Simulation summary

PBEsol predicts that Y3Ge2 in P4/mbm has a computed E_gap of 0.00 eV.
HSEsol gives TaNi2Ge3 in P4/mmm a computed E_gap of 0.00 eV.
r²SCAN gives a freestanding sheet of Bi2Sb2Te3Se3 a computed E_gap of 0.62 eV.
HISS predicts that Cu7GaAl4(001) in P-1 (6.3 Å film) has a computed E_gap of 0.00 eV.
BEEF-vdW predicts that Y6MoSb2(10-10) in P-62m (21.0 Å film) has a computed E_gap of 0.00 eV.
HSE12 predicts that the (010) surface of Zr2Pt2Ga in C2/c (5.6 Å film) has a computed E_gap of 0.00 eV.
WC gives Ca4Ga2N in I41/amd a computed E_gap of 0.00 eV.
HSE03 gives a (10-10)-cut slab of Ag5Al (about 9 Å thick ({11-20} on the underlying hexagonal axes)) a computed E_gap of 0.00 eV.
LDA predicts that zircon-type HfSiO4 has a computed E_gap of 5.27 eV. In the lab, HfSiO4 (amorphous) shows a band gap of 6.0 eV.
LDA predicts that Nb2WRh3Al6 in Cmmm has a computed E_gap of 0.00 eV.
LDA gives a sheet of LaHCl2 in R3m (1 layer) a computed E_gap of 3.99 eV.
HSEsol gives Sr3ZnNb2O9 in P-3m1 a computed E_gap of 4.35 eV.
HSE06 predicts that RhSn2 in Fm-3m has a computed E_gap of 0.00 eV. In experiments on RhSn2 (C16, I4/mcm), the band gap is 0 eV (a metal, no gap).
HSE06 predicts that the (110) surface of LaY5Al4 in P4/mmm (10.0 Å film) has a computed E_gap of 0.00 eV.
DSH gives KBr in R3m a computed E_gap of 7.59 eV. Experimentally, KBr (Fm-3m) has an optical gap of 6.7 eV (lowest absorption peak).
GW (G₀W₀@PBEsol) gives Ca2MgS3 in Immm a computed E_gap of 4.11 eV.
vdW-DF-C09 gives Pt3Cu2Al3 in P4mm a computed E_gap of 0.00 eV.
HSE06 predicts that Sc5Si2Te2(110) in Cmce (12.9 Å film) has a computed E_gap of 0.00 eV.
HSE06 predicts that CoAs2O6(10-11) in P-31m (6.1 Å film) (remark: not the ground state) has a computed E_gap of 3.77 eV.
HSE06 predicts that IrAu8(110) in I4/mmm (6.1 Å film) has a computed E_gap of 0.00 eV.
HSE06 predicts that the (100) surface of Sr5SSe4 in I4/mmm (8.7 Å film) has a computed E_gap of 2.72 eV.
HSE06 gives PdGa3Sn(010) in P21/m (3.9 Å film) a computed E_gap of 0.00 eV.
HSE06 predicts that Ca3Cu2O5(010) in Immm (3.8 Å film) has a computed E_gap of 0.31 eV.
HSE06 predicts that Ba3SiGe2O9 in R-3m has a computed E_gap of 3.65 eV.
SCAN+rVV10 gives CoNiCu(100) in P4/nmm (3.7 Å film) a computed E_gap of 0.00 eV.
HSE06+D3(BJ) predicts that Bi2Sb3GaTe9 in Cm has a computed E_gap of 0.23 eV.
HISS predicts that AgCd2AlSe4(100) in I-42m (12.0 Å film) has a computed E_gap of 2.17 eV.
HSE03 gives Ta2Pd18In3Ga in I4/mmm a computed E_gap of 0.00 eV.
r²SCAN+rVV10 gives a freestanding sheet of PbFCl-type PbFI (1 layer) a computed E_gap of 2.72 eV.
r²SCAN+D3(BJ) gives Rb4OBr2 in I4/mmm a computed E_gap of 0.95 eV.
HSEsol gives the (10-10) surface of SrMgAl4 in P6/mmm (4.0 Å film) a computed E_gap of 0.00 eV.
HISS gives TaSiP in P4/nmm a computed E_gap of 0.00 eV.